Simulation summary

trigonal SrAlSiH (No. 156), -0.75% isotropic strain within the (0001) plane by PBEsol → transverse speed of sound in a polycrystal 3.677 km/s, elastic Debye temperature 459.5 K
hexagonal lanthanum oxysulphide, under 16 GPa pressure by LDA → volume 16.9 Å³ per atom [measured: La2O2S (P-3m1) at ambient pressure: volume = 19.70 Å³/atom (diffraction)]